CoCuGe2 (space group Pnnm) | PET-OMat-S (machine-learned potential) (remark: without LO-TO splitting) | maximum zone-center phonon frequency (no LO-TO splitting): 306 cm-1
Ag2CuSn (space group Pmm2) | PBEsol | V/N: 16.8 A^3/atom
PbHgS2 (space group R3m) | r2SCAN+rVV10 | lowest optical-branch frequency at the BZ center (negative for an imaginary mode): 18.40 cm-1
RbKCl2 (space group P4/mmm), -1.6% uniaxial strain along [001] | PET-OMAD-S (machine-learned potential) | V/N: 27.4 A^3/atom
W4SeTe7 (space group Pm), +4.5% biaxial strain in the (001) plane, other dimensions held | r2SCAN+D3(BJ) | calculated E_gap: 0.00 eV
ZrNb2Si3O12 (space group P1) | PBEsol (remark: doubtful) | average electron effective mass: 4.46 m0
SrHfSe3 (space group P4mm) | r2SCAN | V/N: 28.5 A^3/atom
Hf4ZrSe10, sheet | r2SCAN | unit-cell parameter a: 3.780 Å | unit cell dimension b: 32.68 Å | ⟨dNN⟩: 2.670 Å | thickness excluding van der Waals radii: 3.116 Å | shortest Hf nearest-neighbour distance: 2.668 Å | longest Hf bond length in the first coordination shell: 2.673 Å
AlPt3 (space group Pm-3m) | MACE-MPA-0 (machine-learned potential) | bulk modulus B0: 234 GPa
In2NiSn (space group P3m1), at 2 GPa | PBE | unit-cell parameter a: 3.343 Å | c lattice constant: 9.074 Å | mass density: 7.697 g/cc | ⟨dNN⟩: 2.798 Å | shortest In nearest-neighbour distance: 2.662 Å | longest In bond length in the first coordination shell: 3.393 Å
NiCu7 (space group Fm-3m) | WC | mean density of states in a window of roughly ±0.2 eV centred on EF: 0.316 states/eV per atom
face-centered cubic Rh | PBEsol | mean density of states in a window of roughly ±0.2 eV centred on EF: 1.264 states/eV per atom | mean Fermi speed: 6.233 10⁵ m/s | shear modulus (VRH average): 175.0 GPa | E_Hill: 438.5 GPa | C11: 470.2 GPa | C12: 208.9 GPa [observed: shear modulus 148.9 GPa (polycrystal, 293 K), Young's modulus 373 GPa (mechanical resonance at room temperature), C11 413 GPa (single crystal), C12 194 GPa (fcc, 300 K)]
WSSe (space group R3m) | GFN1-xTB (tight binding) | V/N: 17.7 A^3/atom
Li4SrTe2Br2 (space group P4/mmm) | PBE | V/N: 30.1 A^3/atom
Nb2O5 (space group Pbam), +1% uniaxial strain along [010] | revTPSS (remark: doubtful) | orientationally averaged effective hole mass (harmonic average): 3.849 m0
TiNbRh4 (space group F-43m) | PBEsol (remark: doubtful) | mean density of states in a window of roughly ±0.2 eV centred on EF: 1.440 states/eV per atom
SnGeO4 (space group Cmmm), -0.75% biaxial strain in the (001) plane | MACE-MPA-0 (machine-learned potential) | strain energy per atom: 1.197 meV per atom | mean in-plane stress (negative in compression): -2.328 GPa
W7Nb (space group C2/m) | RPBE | mean density of states in a window of roughly ±0.2 eV centred on EF: 0.407 states/eV per atom
hexagonal GaN, +3.6% biaxial strain in the (11-20) plane, other dimensions held | Tersoff (force field) | strain energy per atom: 40.98 meV per atom | mean in-plane stress (negative in compression): 14.82 GPa
MoN (space group P63/mmc) | PBE | V/N: 10.1 A^3/atom [observed: MoN (P63mc): volume 10.01 Å³/atom (diffraction)]
α-Si3N4 (space group P31c), -1.5% biaxial strain in the (0001) plane | PBE | mean in-plane stress (negative in compression): -7.216 GPa
TiO2(B), +3% biaxial strain in the (001) plane, other dimensions held | rigid-ion Morse (force field) (remark: doubtful: it relaxed to a cell whose proportions differ from the given one's by over 8%) | strain energy per atom: 28.34 meV per atom | mean in-plane stress (negative in compression): 11.29 GPa
CoMg2 (space group P-3m1) | PBEsol | V/N: 16.5 A^3/atom
NbSnS4, sheet | AM05 | ΔHf: -0.61 eV/atom